Compound & Symmetry & experimental value & Functional & Remark & Energy of formation [eV per atom] \\
\hline
hexagonal chromium disilicide & - & formation enthalpy -23.1 kcal/mol (298 K) & r2SCANh & - & -0.14 \\
BaCuTeF & P4/nmm & - & DFT-PBEsol & - & -1.94 \\
rock salt holmium mononitride & - & formation enthalpy -356 kJ/mol, or -1.84 eV/atom (rock salt) & MS2 & - & -1.80 \\
inverse spinel CuFe2O4 & Imma & CuFe2O4 (phase not stated): formation enthalpy -230.69 kcal/mol (single crystal, 298 K) & DFT (LDA) & - & -1.24 \\
Cs$_{2}$W$_{3}$O$_{9}$(TeO$_{3}$) & #173 & - & DFT-PBE & - & -2.03 \\
Cs2CdSn3Se8 & P212121 & - & B3LYP & it relaxed far from the starting structure & -0.78 \\
orthorhombic cadmium orthostannate & - & - & HSE06, corrected for spin-orbit coupling & - & -1.34 \\
beta-dimolybdenum nitride & - & formation enthalpy -69.61 kJ/mol (powder, 298 K, combustion calorimetry) & AM05 & - & -0.36 \\
L21 Ni$_{2}$VGa & - & - & BLYP & - & -0.21 \\
chalcopyrite cadmium germanium arsenide & - & formation enthalpy -64.8 kJ/mol & revPBE+D3 & - & 0.01 \\
rock-salt ZrC & Fm-3m & formation enthalpy -44.1 kcal/mol (298 K) & LAK & - & -0.88 \\
CuFeS$_{2}$ (copper iron sulfide) & #122 & formation enthalpy -181 kJ/mol, or -0.469 eV/atom (tetragonal) & r2SCAN0 & - & -0.71 \\